compound; symmetry; system; experiment; functional; remark; result
chalcopyrite CdSnP₂; I-42d; bromine replacing phosphorus, 1 out of 16; undoped CdSnP2 (I-42d): band gap 1.23 eV (77 K, direct, A transition, photoluminescence); DFT-r2SCAN; -; "computed width of the largest electronic gap close to E_F 0.444 eV; computed gap between the highest occupied and lowest unoccupied levels 0.444 eV"
FrZnBi; P-6m2; -; -; DFT-PBEsol; -; "N(E) within ~0.2 eV of E_F 0.070 states/eV per atom; isotropic shear modulus μ (Hill approximation) 12.99 GPa; E_Hill 32.67 GPa; stiffness matrix element C11 53.82 GPa; stiffness matrix element C12 23.30 GPa; stiffness matrix element C13 6.67 GPa"
orthorhombic LaNiGe₂; Pnma; (0 0 1) surface, film 10.5 angstroms in thickness; -; DFT-r2SCAN; -; surface energy σ 1.23 J/m²
orthorhombic Al₄CO₄; Cmc2₁; -; volume 12.46 Å³/atom (diffraction); DFT-r2SCAN; -; cell volume per atom 12.4 A^3/atom
cubic LaAuSn; F-43m; (1 1 0) surface, film 7.3 angstroms in thickness; -; DFT-HSE06; -; computed electronic band gap 0.00 eV
Zr2PdGe2; P4/mbm; neutral Ge-on-Pd antisite, 30-atom cell, from the pure elements; -; DFT-PBEsol; -; defect formation energy 1.93 eV
cubic RhAsS; P2₁3; (1 1 0) surface, film 8.1 angstroms in thickness; bulk RhAsS (phase not stated): band gap 1.2 eV; DFT-HSE06; -; computed electronic band gap 0.42 eV
Ba4SbS2; Cmcm; -; -; r2SCAN+D4; doubtful: it includes the strain energy of another functional's geometry; E_f -1.82 eV atom⁻¹
tetragonal Ba₂LaAu; P4mm; (1 1 0) surface, film 8.3 angstroms in thickness; -; WC; doubtful: it includes the strain energy of another functional's geometry; surface energy σ 0.69 J/m²
orthorhombic Ca₂PF; Pmmn; (0 1 0) surface, film 10.6 angstroms in thickness; -; DFT-HSE06; -; computed minimum direct band gap 0.495 eV
orthorhombic Na₂Ca₂C₃O₉; Amm2; boron replacing carbon (site 1 of 2), 1 out of 6; -; PET-OMat-S (machine-learned potential); -; substitutional energy -1.03 eV
tetragonal Hf₄CoBi₂; I4/mcm; (1 0 1) surface, film 11.5 angstroms in thickness; -; vdW-DF3-opt2; -; N(E) within ~0.2 eV of E_F 0.871 states/eV per atom